DFT results

Task: estimate the DFT-LDA result for trigonal InGaSeTe (space group #156) (-1.5% biaxial strain in the (0001) plane).
Answer: volume per atom 28 Å³ per atom

Task: estimate the DFT (r2SCAN) result for Na2LiRhH6 (space group Fm-3m).
Answer: volume per atom 9 Å³ per atom

Task: estimate the PET-OMAD-S (machine-learned potential) result for tetragonal In2NAs (space group #115).
Answer: volume per atom 21 Å³ per atom

Q: What does PET-OMat-S (machine-learned potential) give for hexagonal Y2PtPdP2 (space group #187)?
A: The volume per atom is 19 Å³ per atom.

Q: What does DFT-LDA give for tetragonal InAl2P2Sb (space group #119)?
A: The volume per atom is 24 Å³ per atom.

Q: What does DFT (r2SCAN) give for rhombohedral SnGe4Se4Te (space group #160) (+1.5% biaxial strain in the (0001) plane)?
A: The volume per atom is 26 Å³ per atom.

Task: estimate the PET-MAD-S 1.6 (machine-learned potential) result for tetragonal Cs2MgI2Cl2 (space group #139).
Answer: volume per atom 37 Å³ per atom

Q: What does PET-OMAD-S (machine-learned potential) give for orthorhombic InAl5P6 (space group #21)?
A: The volume per atom is 21 Å³ per atom.

Q: What does rigid-ion Morse (force field) give for Ba2SiO4 (space group I4/mmm)?
A: The volume per atom is 14 Å³ per atom.
Experimentally, Ba2SiO4 (Pnma) has a volume of 15.84 Å³/atom (diffraction).

Task: estimate the PBE0-1/3+SOC result for monoclinic MgBe2SeS2 (space group #9) (-2.4% uniaxial strain along [001]).
Answer: volume per atom 17 Å³ per atom

Q: What does DFT (r2SCAN) give for YTiGe (space group P4/nmm)?
A: The volume per atom is 21 Å³ per atom.
As measured, it has a volume of 20.85 Å³/atom (diffraction).

Q: What does rev-vdW-DF2 give for trigonal HgGaI (space group #156)?
A: The volume per atom is 33 Å³ per atom.

Q: What does PET-OMAD-S (machine-learned potential) give for Zn5In2S8 (space group I-4m2)?
A: The volume per atom is 21 Å³ per atom.

Task: estimate the DFT (PBEsol) result for rhombohedral LaPtSi2 (space group #166).
Answer: volume per atom 19 Å³ per atom

Q: What does DFT (r2SCAN) give for trigonal NbV2Au9 (space group #164)?
A: The volume per atom is 17 Å³ per atom.

Task: estimate the DFT (PBEsol) result for tetragonal CaRh2AlSi (space group #107) (at 5 GPa).
Answer: volume per atom 17 Å³ per atom

Q: What does optPBE-vdW give for hexagonal ordered KSe0.5S0.5 (space group #186)?
A: The volume per atom is 32 Å³ per atom.

Q: What does DFT (PBEsol) give for Ti3CN2 (space group Immm)?
A: The volume per atom is 9 Å³ per atom.

Task: estimate the EAM (force field) result for TiFe3Al2 (space group P4/mmm).
Answer: volume per atom 14 Å³ per atom

Task: estimate the DFT (r2SCAN) result for tetragonal ordered Mg0.25Zn0.75O (space group #121).
Answer: volume per atom 12 Å³ per atom

Task: estimate the DFT (PBEsol) result for tetragonal LaPd2Au4 (space group #139).
Answer: volume per atom 19 Å³ per atom

Task: estimate the DFT (r2SCAN) result for Mg2Zr2Al (space group I4/mmm).
Answer: volume per atom 21 Å³ per atom

Q: What does DFT (r2SCAN) give for tetragonal Hf2Ru (space group #123)?
A: The volume per atom is 19 Å³ per atom.

Task: estimate the HSE03 result for monoclinic La2SbSe (space group #12).
Answer: volume per atom 32 Å³ per atom

Q: What does PET-OMAD-S (machine-learned potential) give for reidite (zirconium silicate)?
A: The volume per atom is 10 Å³ per atom.
As measured, it has a volume of 9.81 Å³/atom (diffraction).

Q: What does PET-OMat-S (machine-learned potential) give for hexagonal LuSeH (space group #187)?
A: The volume per atom is 16 Å³ per atom.

Task: estimate the HSE06+D3(BJ) result for Hf2PtS4Se2 (space group C2/m).
Answer: volume per atom 21 Å³ per atom

Task: estimate the PET-OMat-S (machine-learned potential) result for monoclinic gadolinium pyrosilicate (Gd2Si2O7) (space group #12) (at 5 GPa).
Answer: volume per atom 13 Å³ per atom
Measurements on Gd2Si2O7 (P-1) at ambient pressure find a volume of 12.29 Å³/atom (diffraction).

Q: What does DFT (PBEsol) give for trigonal NiAuPb2 (space group #164)?
A: The volume per atom is 21 Å³ per atom.

Q: What does Stillinger-Weber (force field) give for CdZn2Te3 (space group C2221)?
A: The volume per atom is 30 Å³ per atom.

Q: What does DFT (r2SCAN) give for tetragonal Cu2ZnPbSe4 (space group #82) (at 2 GPa)?
A: The volume per atom is 23 Å³ per atom.

Q: What does r²SCAN+D3(BJ) give for orthorhombic Ta2NbTiS8 (space group #25)?
A: The volume per atom is 20 Å³ per atom.